First-principles data

We ran HSE06+BSE on calcite lutetium borate (R-3c, No. 167) (remark: doubtful) and found that its binding energy of the first direct exciton is 1.233 eV, its energy of the first bright exciton is 6.148 eV and its refractive index n at 589 nm with electron-hole interaction is 1.882. When LaYCu2O2Te2 (P4mm, No. 99) is calculated with HSE06 hybrid DFT, the calculated min. direct gap is 2.422 eV. When Sn2Zn2Se3Te (C2, No. 5) is calculated with r2SCAN meta-GGA (remark: doubtful: it relaxed to a cell whose proportions differ from the given one's by over 8%), the me* is 0.30 m_e. When LuRhF6 (R-3) is calculated with r2SCAN meta-GGA, the calculated min. direct gap is 2.619 eV. Measurements on BaYAgSe3 (Cmcm) find a volume of 26.36 Å³/atom (diffraction). When BaYAgSe3 (Cmcm, No. 63) is calculated with PET-OMAD-S (machine-learned potential), the volume per atom is 26.0 A^3/atom. When HfTaSe2Te2 (P-3m1) is calculated with r2SCAN+rVV10, the ΔEf is -0.97 eV/atom. When YCu3Sb2 (P-3m1, No. 164) is calculated with PBEsol+SOC, the D(E) averaged from about 0.2 eV below to about 0.2 eV above EF is 0.130 states/eV per atom. We ran LC-ωPBE on In6NP4As (P3m1, No. 156) and found that its volume per atom is 23.1 A^3/atom. When Al4PAs2Sb (Pmm2, No. 25) is calculated with r2SCAN meta-GGA, the me* is 0.29 m_e. We ran rev-vdW-DF2 on Zr2SnPtSe4Te4 (Cm, No. 8) and found that its D(E) averaged from about 0.4 eV below to about 0.4 eV above EF is 0.229 states/eV per atom. When BaCaIr2N2 (P-4m2, No. 115) is calculated with r2SCAN meta-GGA (remark: doubtful), the phonon-limited resistivity along the c axis at 300 K is 75.82 μΩ cm and the electron mean free path at 300 K is 29.40 nm. We ran HSE06 hybrid DFT on Ba2SnGe (C2, No. 5) and found that its calculated band gap is 0.00 eV. We ran HSE06 hybrid DFT on Ta6Cu3Ag (Amm2, No. 38) and found that its ΔEf is 0.08 eV/atom. When Ba4SeS2Te (Pmmm, No. 47) is calculated with HSE06 hybrid DFT, the calculated min. direct gap is 2.668 eV. We ran rSCAN on BaSrCa2Sb2O (I4mm, No. 107) (-3.6% biaxial strain parallel to (001)) and found that its volume per atom is 28.1 A^3/atom. We ran PET-OMat-S (machine-learned potential) on Li2AuAs (P63/mmc, No. 194) and found that its C44 is 15.27 GPa, its polycrystalline Poisson's ratio ν (Hill average) is 0.295, its longitudinal sound velocity vl (polycrystalline) is 3.451 km s⁻¹, its S-wave velocity of the polycrystalline material is 1.860 km s⁻¹ and its θD from the mean sound velocity is 239.7 K. We ran DFT-LDA on Al4P2AsSb (P-4m2, No. 115) and found that its ΔEf is -0.42 eV/atom. We ran SCAN on Rb2AlGaSiGe (Cm) and found that its calculated band gap is 0.35 eV. When Ge2SSe3 (Cm, No. 8) (-2.4% biaxial strain parallel to (001)) is calculated with SevenNet-l3i5+D3(BJ) (machine-learned potential) (remark: doubtful: it relaxed to a cell whose proportions differ from the given one's by over 8%), the volume per atom is 25.8 A^3/atom. When La5Si2O12 (C2/m, No. 12) is calculated with HSEsol, the calculated band gap is 0.00 eV. When MoIr2Al (P4/mmm, No. 123) is calculated with SCAN, the D(E) averaged from about 0.2 eV below to about 0.2 eV above EF is 0.244 states/eV per atom and the average vF is 8.184 10⁵ m/s. We ran r2SCAN meta-GGA on Ca2Mg3InZn4 (C222, No. 21) and found that its calculated band gap is 0.00 eV. When Ag3TeO4F (P-43m) is calculated with SevenNet-0 (machine-learned potential), the C11 is 61.69 GPa, the C12 is 62.52 GPa and the C44 is -21.52 GPa. We ran r2SCAN meta-GGA on TaPt (Pmma, No. 51) ([001] axis strained uniaxially by +2%) and found that its softest optical mode frequency at q = 0 (negative if unstable) is 54.43 cm-1.